compound	space group	case	experiment	method	calculated lowest direct bandgap [eV]
sodium lanthanum titanium oxide NaLaTi2O6	Fm-3m, #225	at 3 gigapascals	-	DFT (r2SCAN)	2.272
Li8GeO6	R-3, #148	-	-	HSE06@PBE	5.956
HfSSe	-	sheet	-	hybrid DFT (HSE06)	2.388
hexagonal Na3Sb	P6_3/mmc, #194	(0001) biaxial strain, ε∥ = +1.5%, ε⊥ = 0	Na3Sb (hexagonal, Na3As type, P63/mmc): band gap 1.1 eV (n-type)	WC	0.394
yttrium scandium indium nitride Y2Sc5InN8	C222, #21	-	-	hybrid DFT (HSE06)	1.524
α-KHF2	I4/mcm, #140	-	-	HSE06@PBE	9.108
lead aluminum titanium oxide PbAl2TiO6	I-42m, #121	at 10 gigapascals	-	PW91	1.301
Y2ZrSiO7	Cm	-	-	HSEsol	6.271
MgHfO3	P4mm	on the lattice of MgTiO3	-	GW (G0W0@PBE)	3.887
lutetium fluoride LuF3	P-3m1, #164	at 8 gigapascals	-	HSE06@PBE	10.29
CuPt-ordered InAlP2	R3m, #160	-	In0.5Al0.5P (zincblende random alloy, F-43m): smallest direct gap 2.6 eV (film, low-temperature optical absorption)	DFT (LDA)	1.234
scandium indium gallium oxide ScIn2GaO6	R3, #146	-	-	vdW-DF-cx	2.197
GaAl7As4Sb4	Cm	+1.5% biaxial strain in the (100) plane	-	optB88-vdW	0.448
InAlB2N4	Pm	-	-	optB88-vdW	0.943
lead zirconium tin oxide Pb2ZrSnO6	P4mm, #99	-	-	DFT (PBE)	2.529
Al2AsSb	R3m, #160	(0001) biaxial strain, ε∥ = +1.5%, ε⊥ = 0	-	HSE06@PBE	0.829